First-principles data

1. Pb3Bi2Se6 [No. 166]: r²SCAN+rVV10 density 7.89 g/cm³, energy above competing phases 4 meV/atom, cohesive energy 3.34 eV/atom
2. SrGeH [No. 63]: r²SCAN volume 20.6 Å³ per atom
3. Ruddlesden–Popper K2SrTa2O7: r²SCAN density-of-states mass of the electrons 1.14 mₑ, electron mass in the lightest direction 0.31 mₑ, electrons' distance to the next band at their edge 0.11 eV, density-of-states mass of the holes 6.69 mₑ, hole mass in the lightest direction 2.70 mₑ, hole mass in the heaviest direction 34.09 mₑ
4. Cs2TlSb3O6 [No. 5]: r²SCAN+rVV10 volume 22.4 Å³ per atom
5. CaYBC2 [No. 11]: r²SCAN computed least direct gap 0.28 eV
6. anti-CdI2-type Ti2O [No. 164]: r²SCAN+rVV10 width of the hyperbolic range of photon energy 0.00 eV, chroma C* 6, lightness L* 76, redness a* 0.00, yellowness b* 6, least plasma energy over polarisations 3.21 eV
7. YPtSb [No. 216]: HSE06 with spin-orbit coupling spin splitting at the conduction edge in HSE06 0.000 meV, band gap with spin-orbit coupling in HSE06 0.58 eV, spin splitting at the valence edge in HSE06 2 meV, split-off energy of the valence edge in HSE06 0.774 eV, linear coefficient of the conduction edge's spin splitting in HSE06 0.00 eV Å, excess of the least direct gap over the band gap with spin-orbit coupling in HSE06 0.00 eV; vs experimental value: band gap 0.16 eV (high-temperature resistivity)
8. Th2Re3Tc [No. 194]: r²SCAN formation energy -0.12 eV per atom